Task: estimate the DFT (PBEsol) result for MoN (Pnma, No. 62).
Answer: average volume per atom 9.8 A^3/atom
Measurements on MoN (P63mc) find a volume of 10.01 Å³/atom (diffraction).

Task: estimate the hybrid DFT (HSE06) result for SrMg2Cu2 (I4/mmm).
Answer: average volume per atom 22.9 A^3/atom

Q: What does DFT (r2SCAN) give for Ba$_{3}$SrTaNbO$_{9}$ (P3m1, No. 156) (+2% (0001) biaxial strain)?
A: The average volume per atom is 15.9 A^3/atom.

Q: What does DFT (PBEsol) give for Al$_{4}$PBiSb$_{2}$ (I$\bar{4}$2m, No. 121)?
A: The average volume per atom is 27.4 A^3/atom.

Task: estimate the MS-PBEl result for TaRh2Al5 (I4/mmm).
Answer: average volume per atom 14.8 A^3/atom

Q: What does DFT (PBEsol) give for Mg7FeO8 (P4/mmm)?
A: The average volume per atom is 9.4 A^3/atom.

Task: estimate the DFT (PBEsol) result for BaMgCu$_{2}$P$_{2}$ (P$\bar{3}$m1, No. 164).
Answer: average volume per atom 18.2 A^3/atom

Q: What does GFN1-xTB (tight binding) give for Ti$_{5}$WC$_{2}$ (Pm, No. 6) (remark: doubtful)?
A: The average volume per atom is 13.6 A^3/atom.

Q: What does hybrid DFT (HSE06) give for MoPtGa (Cmmm, No. 65) (+2% [100] uniaxial strain) (remark: doubtful: it relaxed to a cell whose proportions differ from the given one's by over 8%)?
A: The average volume per atom is 15.2 A^3/atom.

Q: What does LAK give for fct PtFe (remark: not the ground state)?
A: The average volume per atom is 14.5 A^3/atom.
In experiments on PtFe (P4/mmm), the volume is 13.70 Å³/atom (diffraction).

Task: estimate the DFT (r2SCAN) result for ScBiS3 (R3c) (+1% biaxial strain in the (0001) plane).
Answer: average volume per atom 24.3 A^3/atom

Task: estimate the DFT (r2SCAN) result for Mg$_{2}$Sc$_{2}$Nb (I4/mmm, No. 139).
Answer: average volume per atom 22.0 A^3/atom

Task: estimate the rev-vdW-DF2 result for CdSn2O2Cl2 (C2/m).
Answer: average volume per atom 21.3 A^3/atom

Q: What does DFT-LDA give for NbRuCo4 (F-43m) (+1.5% biaxial strain in the (111) plane) (remark: doubtful)?
A: The average volume per atom is 11.7 A^3/atom.

Task: estimate the DFT (PBEsol) result for Ba2FeNbO6 (Fm-3m).
Answer: average volume per atom 13.1 A^3/atom

Task: estimate the DFT (PBEsol) result for BeNaAgSiSe4 (I-4) (I-4 order with 100% unlike pairs).
Answer: average volume per atom 22.5 A^3/atom

Task: estimate the hybrid DFT (HSE06) result for CdHg$_{3}$Mg$_{4}$S$_{2}$Se$_{6}$ (Cm, No. 8) (-1% [010] uniaxial strain).
Answer: average volume per atom 26.9 A^3/atom

Q: What does DFT (r2SCAN) give for IrNiAg$_{3}$Ru$_{2}$ (Cm, No. 8)?
A: The average volume per atom is 15.0 A^3/atom.

Task: estimate the MACE-MPA-0 (machine-learned potential) result for Pt2CuAl (P2/m) (-1% uniaxial strain along [001]).
Answer: average volume per atom 14.4 A^3/atom

Q: What does DFT (r2SCAN) give for NbWMn2 (Fm-3m)?
A: The average volume per atom is 13.7 A^3/atom.

Q: What does DFT (PBEsol) give for Pt2TeSe (P4/mmm)?
A: The average volume per atom is 19.4 A^3/atom.

Task: estimate the vdW-DF2 result for C4H6S4 (P21/c).
Answer: average volume per atom 13.7 A^3/atom
As measured, C4H6S4 (P21/c) has a volume of 13.47 Å³/atom (293 K, diffraction).

Q: What does r2SCAN-L give for Hg2Be2SeTe3 (P3m1)?
A: The average volume per atom is 27.6 A^3/atom.

Task: estimate the DFT (PBEsol) result for CsSr$_{2}$BiO$_{5}$ (Immm, No. 71).
Answer: average volume per atom 17.5 A^3/atom